Simulation summary

trigonal WMoSe2S2 [P3m1, trigonal] was studied in GFN1-xTB (tight binding) (remark: doubtful: it relaxed to a cell whose proportions differ from the given one's by over 8%), where its theoretical largest spacing between adjacent energy levels near the Fermi level equals 0.475 eV and its theoretical energy of the lowest unoccupied state relative to the highest occupied state equals 0.475 eV. As measured, WMoSe2S2 (alloy, P63/mmc) has an optical gap of 1.74 eV (nanostructure, UV-Vis absorbance).
Within PBE, hafnium-site zirconium in hexagonal Hf2S (dihafnium sulfide) [P63/mmc, hexagonal] (6.25% Zr doping, -0.8% biaxial strain in the (0001) plane) is found to have an a-axis length of 3.359 Å, a unit-cell parameter c of 11.86 Å, an average distance from the dopant site to its 3 nearest neighbors of 2.634 Å and a relative change in volume per atom of 0.144 %.
Within PBEsol+D3, the (100) surface of theta-Al2O3 [C2/m] (11.6 Å film) is found to have a CBM depth below vacuum of 2.92 eV. Experimentally, Al2O3 (phase not stated) has an electron affinity of 1.35 eV.
lautite (CuAsS) was studied in rVV10, where its DOS within ~0.4 eV of E_F equals 0.095 states/eV per atom.
The (110) surface of NbNO [I41md] (7.0 Å film) was studied in PBE, where its theoretical band-gap energy equals 1.82 eV. When NbNO (P21/c) is measured, the band gap is 2.1 eV (film).
Within LDA, neutral interstitial oxygen in hexagonal Zr3O [P6322, hexagonal] (24-atom host supercell) is found to have a DOS within ~0.4 eV of E_F of 0.639 states/eV per atom.
Within r²SCAN, ScAlB10N12 [Imm2] is found to have a theoretical band-gap energy of 3.39 eV.
Within PBEsol, a neutral missing gallium atom (site 1 of 4) in monoclinic Ga4AlAs5 [Cm, monoclinic] (30-atom host supercell) is found to have an avg. 1NN radial relaxation around the defect (+ outward, − inward) of -0.290 Å and a largest host-atom relaxation distance of 0.331 Å.
MgSiO3 [C2/m] was studied in HSE06@PBE, where its theoretical band-gap energy equals 6.32 eV. As measured, MgSiO3 (enstatite, Pbca) has a band gap of 8.8 eV (300 K, normal-incidence specular reflectance).
A sheet of BiSbSeSTe was studied in WC (remark: doubtful: it includes the strain energy of another functional's geometry), where its mixing energy relative to isostructural BiSbSe2Te and BiSbS2Te sheets equals -0.258 meV atom⁻¹.
Within HSE06+D4, a defect stannite zinc thiogallate(1 0 1) slab (4.6 Å thick) is found to have an ionization potential (IP) of 7.06 eV.
zinc-blende aluminum nitride was studied in PBEsol+D3(BJ), where its theoretical band-gap energy equals 3.18 eV. In the lab, it shows a band gap of 5.34 eV (zincblende).
orthorhombic CsYHgS3 [Cmcm, orthorhombic] was studied in r²SCAN, where its crystallographic density D_x equals 4.951 g/cm^3, its mean nearest-neighbor separation equals 2.732 Å, its a-axis length equals 4.141 Å, its lattice constant b equals 15.66 Å, its unit-cell parameter c equals 10.73 Å and its average distance between S and its 3 nearest neighbours equals 2.693 Å.
The (11-20) facet of hexagonal SiC (silicon carbide) [P63/mmc, hexagonal] (7.1 Å thick) was studied in non-SCC DFTB (tight binding), where its surface formation energy equals 1.60 J m⁻². As measured, SiC (phase not stated) has a mean surface energy of 2.8 J/m² (ceramic).
Within r²SCAN, a neutral missing aluminum atom (site 1 of 2) in hexagonal Laves phase zirconium dialuminide (in the aluminum-rich limit, using a cell of 36 atoms) (remark: doubtful: the reference from which the result counts may be unsound) is found to have a formation enthalpy of 2.32 eV.
A neutral missing oxygen atom (site 2 of 3) in orthorhombic TiSn3O8 [C222, orthorhombic] (36-atom simulation cell, with respect to the elemental phases) was studied in LDA (remark: doubtful: it includes the strain energy of another functional's geometry), where its formation enthalpy equals 4.22 eV.
Within PBE+D3(BJ), trigonal VSe2 (vanadium diselenide) [P-3m1, trigonal] is found to have a net spin moment of 0.16 Bohr magnetons per atom.
Within PBEsol, the (010) surface of Th2SiGe [Pmc21] (5.9 Å film) is found to have a theoretical band-gap energy of 0.00 eV.
GaAlNAs [R3m] was studied in PBEsol, where its DOS within ~0.2 eV of E_F equals 0.162 states/eV per atom and its average Fermi velocity equals 5.223 10⁵ m/s.
Within HSE06, the (11-20) surface of Ga2Al3As5 [Cm] (6.0 Å film) is found to have a CBM depth below vacuum of 4.74 eV.
A neutral germanium antisite on the tin site in orthorhombic Sn2GeSi5 [Cmm2, orthorhombic] (32-atom simulation cell, with respect to the elemental phases) was studied in PBEsol, where its formation enthalpy equals -0.25 eV.
The (010) surface of InGaPAs [Cm] (6.2 Å film) was studied in PBE+D3, where its CBM depth below vacuum equals 4.36 eV.
The (11-20) surface of Al2GaP2As [P3m1] (5.9 Å film) was studied in r²SCAN, where its CBM depth below vacuum equals 5.01 eV.
Within r²SCAN, the (010) surface of PdNiGeSi [Pmn21] (11.5 Å film) is found to have a WF of 4.84 eV.
Within PBE+D3, a freestanding sheet of monoclinic InGa3Se4 [Cm, monoclinic] (1 ML) (remark: doubtful) is found to have an ionization potential (IP) of 5.92 eV.
A (110) surface slab of HgS (mercury sulfide) (ca. 12 Å thick, outermost sulfur exchanged for selenium) was studied in LDA, where its CBM depth below vacuum equals 5.20 eV.
Within optB88-vdW, ZrN [P63/mmc] is found to have a DOS within ~0.4 eV of E_F of 0.276 states/eV per atom.
The (1 1 0) facet of tetragonal CrTaO4 (chromium tantalate) [I41md, tetragonal] (7.0 Å thick) was studied in PBEsol, where its net spin moment equals 0.50 Bohr magnetons per atom.
Within PBE, monoclinic SnGeSi4O12 [C2, monoclinic] is found to have a crystallographic density D_x of 3.214 g/cm^3, a mean nearest-neighbor separation of 1.657 Å, an a-axis length of 14.41 Å, a lattice constant b of 4.981 Å, a unit-cell parameter c of 9.121 Å and a lattice parameter β (conventional cell) of 128.5 °.
hexagonal EuAu5 [P6/mmm, hexagonal] was studied in PBE, where its net spin moment equals 1.16 Bohr magnetons per atom. Experimentally, it has a saturation moment per atom of 1.167 μB (single crystal, 2 K, saturation magnetisation).
Within PBEsol, the (010) surface of Ti2N2O [Cmc21] (12.0 Å film) is found to have an ionization potential (IP) of 4.66 eV.
a L10 AuAg(1 0 1) slab [P4/mmm, tetragonal] (12.0 Å thick) was studied in PW91, where its WF equals 4.82 eV.